1. monoclinic bismuth(III) oxide: HSE06+D3 average volume per atom 15.9 Å^3/atom; vs measured: volume 16.47 Å³/atom (diffraction)
2. α-beryllium bromide: DFT-LDA lattice constant a 5.363 Å, cell length b 10.039 Å, unit-cell edge length c 5.429 Å; vs measured: a = 5.569, b = 10.405, c = 5.543 Å (diffraction, on the paper's own axes)
3. zinc-blende ZnS: HSE06 hybrid DFT theoretical Eg 3.27 eV; vs measured: band gap 3.7 eV (sphalerite, 0 K)
4. cesium bismuth telluride (C2/m): rVV10 average volume per atom 38.7 Å^3/atom; vs measured: volume 36.49 Å³/atom (293 K, diffraction)
5. Fe3Si (Fm-3m): DFT (PBEsol) Fe spin magnetic moment ms 2.46 Bohr magnetons; vs measured: ordered moment 1.35 μB (DO3 ordered, for Fe, polarized neutron diffraction)
6. Zr2Ag (I4/mmm): MACE-MPA-0 (a learned potential that was trained on PBE), at its own relaxed structure and not DFT's E_form -0.11 eV per atom
7. YAg2 (I4/mmm): DFT (PBEsol) lattice constant a 3.674 Å, unit-cell edge length c 9.115 Å; vs measured: a = 3.701, c = 9.201 Å (MoSi2 type)
8. rutile-type magnesium hydride: RPBE E_form -0.12 eV per atom; vs measured: formation enthalpy -74 kJ/mol, or -0.256 eV/atom (from hydrogen-saturated metal and H2 gas, van't Hoff plot)
9. rock-salt sodium fluoride (Fm-3m): r2SCAN meta-GGA average volume per atom 12.0 Å^3/atom; vs measured: volume 12.44 Å³/atom (303 K, diffraction)
10. Mn3Ta2O8 (I41/a): r²SCAN+D3 (remark: D3 may have made this false) E_form -2.62 eV per atom
11. triclinic copper tungstate (P-1): vdW-DF2 lattice constant a 4.881 Å, cell length b 5.025 Å, unit-cell edge length c 6.145 Å, angle between the b and c axes 87.38 °, angle β between lattice vectors a and c 80.35 °, interaxial angle gamma 86.02 °; vs measured: a = 4.71, b = 5.845, c = 4.888 Å (on the paper's own axes)
12. monoclinic silver orthovanadate: vdW-DF-cx lattice constant a 9.800 Å, cell length b 5.031 Å, unit-cell edge length c 10.087 Å, angle β between lattice vectors a and c 114.95 °; vs measured: a = 10.176, b = 4.978, c = 10.214 Å (single crystal, 100 K, single-crystal X-ray diffraction, on the paper's own axes)
13. CdO (Fm-3m): HSEsol theoretical Eg 0.88 eV; vs measured: band gap 0.84 eV (100 K, thermoreflectance)
14. thallium vanadium sulfide (I-43m): BLYP average volume per atom 31.3 Å^3/atom; vs measured: volume 26.41 Å³/atom (diffraction)
15. silver aluminum telluride (I-42d), based on the r²SCAN-rVV10 crystal structure: r²SCAN+rVV10 with independent particles and HSE06's gap, where absorption reaches 1 per μm theoretical Eg (optical) 2.30 eV; vs measured: band gap 2.27 eV (chalcopyrite, direct)
16. hcp cobalt (P63/mmc): r²SCAN+rVV10 net magnetization 1.74 μB per atom; vs measured: saturation moment per atom 1.7 μB (0 K)
17. Ba2V4Te3O18 (C2/c): rev-vdW-DF2 theoretical Eg (direct) 2.83 eV
18. Cr5Ge3 (I4/mcm): BLYP average volume per atom 13.8 Å^3/atom
19. AgCd2GaS4 (Pmn21), on the r2SCAN structure: DD-RSH-CAM with spin-orbit coupling theoretical Eg 2.81 eV; vs measured: band gap 2.28 eV (single crystal, 297 K, optical absorption edge)
20. NaB3O5 (P21/c): DFT (PBE) lattice constant a 9.223 Å, cell length b 11.129 Å, unit-cell edge length c 12.226 Å, angle β between lattice vectors a and c 91.13 °
21. MnNi (P4/mmm): OFR2 average volume per atom 11.3 Å^3/atom; vs measured: volume 11.89 Å³/atom (diffraction)
22. gallium nitride: vdW-DF-cx E_form -0.59 eV per atom; vs measured: formation enthalpy -160 kJ/mol (298 K, thermochemical tables)
23. LTB (I41cd): HSE06 hybrid DFT static dielectric constant 5.5; vs measured: static permittivity 9.5 (single crystal, for (110)-<001> SAW cut)
24. silicon hexaboride (Pm-3m): optB88-vdW average volume per atom 10.1 Å^3/atom; vs measured: volume 10.06 Å³/atom (diffraction)
25. dolomite CaMg(CO3)2 (R-3): PBEsol, Reuss's bound, as under hydrostatic pressure incompressibility 90 GPa; vs measured: bulk modulus 94.1 GPa (dolomite, single crystal, high-pressure single-crystal X-ray diffraction)
26. CdCl2-type cobalt(II) chloride: B3LYP (remark: it relaxed far from the starting structure; of the electrons alone, at long wavelengths) n 1.59, Δn 0.329; vs measured: refractive index 1.51 (at 630 nm)
27. Ru2Ge3 (P-4c2): rVV10 average volume per atom 16.1 Å^3/atom; vs measured: volume 14.76 Å³/atom (diffraction)
28. 1T-platinum disulfide: r²SCANh E_form -0.47 eV per atom; vs measured: formation enthalpy -26.64 kcal/mol (298 K)
29. c-indium(III) oxide: HSEsol incompressibility 183 GPa; vs measured: bulk modulus 194.24 GPa (cubic)
30. beta-SrCN2 (R-3m), on the r2SCAN structure: r²SCAN with independent particles and HSE06's gap, where absorption reaches 1 per μm (remark: by direct transitions alone, 1.09 eV above the indirect gap) theoretical Eg (optical) 5.48 eV
31. malayaite (CaSnSiO5): HSE06, corrected for spin-orbit coupling theoretical Eg 5.35 eV
32. szomolnokite (FeSO4·H2O): r2SCAN meta-GGA elastic stiffness coefficient c66 29.8 GPa